Computed values

| Formula | Space group | System | Functional | Result | experiment |
|---|---|---|---|---|---|
| Hg<sub>2</sub>ZnS<sub>3</sub> | Cmc2<sub>1</sub> | (010) surface plane, 3.5 Å film | HSEsol | calculated minimum direct band gap 2.270 eV | - |
| Hf2ZrSnS8 | Pm | - | r²SCAN+D3(BJ) | calculated minimum direct band gap 1.492 eV | - |
| In<sub>5</sub>NP<sub>3</sub>As | Cm | (010) surface plane, 6.1 Å film | HSE | calculated minimum direct band gap 1.681 eV | - |
| HfSSe | C2/c | sheet, 1 layer | r²SCAN+D3(BJ) | calculated minimum direct band gap 1.255 eV | - |
| ZrSn<sub>2</sub>S<sub>5</sub>Se | Cm | sheet, 2 layers | HISS | calculated minimum direct band gap 2.092 eV; directionally averaged hole effective mass (harmonic mean) 0.315 m0 | - |
| Mg<sub>2</sub>ZnO<sub>3</sub> | P4/nmm | (001) surface plane, 12.7 Å film | GGA-PBEsol | calculated minimum direct band gap 2.612 eV | - |
| AgBi3O4Br2 | Amm2 | - | HSE | calculated minimum direct band gap 3.013 eV | - |
| MgZn<sub>3</sub>O<sub>4</sub> | I4/mmm | - | PBEsol+D3(BJ) | calculated minimum direct band gap 2.575 eV | MgZn3O4 (alloy, P63mc): band gap 3.83 eV (film, optical absorption) |
| CoAlCl<sub>6</sub> | C2 | sheet, 1 layer | HISS | calculated minimum direct band gap 4.410 eV | - |
| lithium cadmium borate (LiCdBO<sub>3</sub>) | P-1 | (001) surface plane, 11.0 Å film | HSE | calculated minimum direct band gap 4.652 eV | - |
| Sc<sub>4</sub>CSn<sub>2</sub> | I4/mmm | (001) surface plane, 14.8 Å film | HSE | calculated minimum direct band gap 0.259 eV | - |
| CdGeBr<sub>4</sub> | C2/m | sheet, 1 layer | GW (G₀W₀@r²SCAN) | calculated minimum direct band gap 5.224 eV | - |
| FrLuS2 | R-3m | (11-20) surface, 7.9 Å film | HSE | calculated minimum direct band gap 3.078 eV | - |
| GaAlSe<sub>3</sub> | Cmc2<sub>1</sub> | - | rVV10 | calculated minimum direct band gap 1.289 eV | - |
| NaAlSe<sub>2</sub> | I-42d | (110) surface plane, 11.7 Å film | rev-vdW-DF2 | calculated minimum direct band gap 2.631 eV | - |
| SnGe<sub>2</sub>Se<sub>2</sub>Te | Cmc2<sub>1</sub> | (110) surface plane, 11.4 Å film | N12-SX | calculated minimum direct band gap 1.618 eV | - |
| Pt<sub>2</sub>S<sub>3</sub>Se | P2<sub>1</sub>/m | sheet, 2 layers | BEEF-vdW | calculated minimum direct band gap 1.244 eV | - |
| wolframite-type MgWO4 | P2/c | - | PBE0@PBE | calculated minimum direct band gap 5.921 eV | band gap 4.06 eV (wolframite, direct, optical absorption) |
| Ga<sub>2</sub>TeS | P-3m1 | sheet, 1 layer | HSE06+D3 | calculated minimum direct band gap 1.715 eV; directionally averaged hole effective mass (harmonic mean) 0.184 m0 | - |
| SnGe<sub>2</sub>Si<sub>2</sub> | C2/m | (001) surface plane, 11.0 Å film, hydrogen-capped | HSE | calculated minimum direct band gap 1.423 eV; surface formation energy with respect to the bulk and H<sub>2</sub> molecules 0.422 J/m² | - |
| stishovite (SiO2) | P42/mnm | (101) surface, 9.0 Å film | HSE | calculated minimum direct band gap 6.097 eV | bulk SiO2 (P42/mnm): optical gap 8.75 eV (single crystal, 290 K, optical absorption threshold) |
| MgHfAs2 | R-3m | (11-20) surface, 7.6 Å film | HISS+SOC | calculated minimum direct band gap 1.012 eV | - |
| KLiTlSb | R3m | (11-20) surface plane, 7.1 Å film | HSE | calculated minimum direct band gap 0.868 eV | - |
| LaZnPO | P4/nmm | (101) surface plane, 3.6 Å film | HSE | calculated minimum direct band gap 2.635 eV | bulk LaZnPO (P4/nmm): band gap 1.5 eV (approximate) |
| Ga3P2As | Cc | - | HSE | calculated minimum direct band gap 2.190 eV | - |
| Sn<sub>2</sub>GeSi<sub>2</sub> | C2/m | (001) surface plane, 11.5 Å film, hydrogen-capped | HSEsol | calculated minimum direct band gap 0.937 eV | - |
| ZrGeO4 | I41/amd | - | r²SCAN+rVV10 | calculated minimum direct band gap 5.114 eV | - |
| MgAgCl3 | P-31m | (10-10) surface, 22.7 Å film | HSEsol | calculated minimum direct band gap 4.441 eV | - |
| CuCoS<sub>2</sub> | R-3m | (11-20) surface plane, 14.9 Å film | r²SCAN | calculated minimum direct band gap 0.428 eV | - |
| MgCd<sub>2</sub>Zn<sub>2</sub>S<sub>5</sub> | Imm2 | - | HSE | calculated minimum direct band gap 2.749 eV | - |
| ScPb<sub>2</sub>BiO<sub>6</sub> | P2<sub>1</sub>/c | - | HISS+SOC | calculated minimum direct band gap 3.300 eV | - |
| KAuS<sub>3</sub> | C2/c | - | HSE | calculated minimum direct band gap 3.020 eV | - |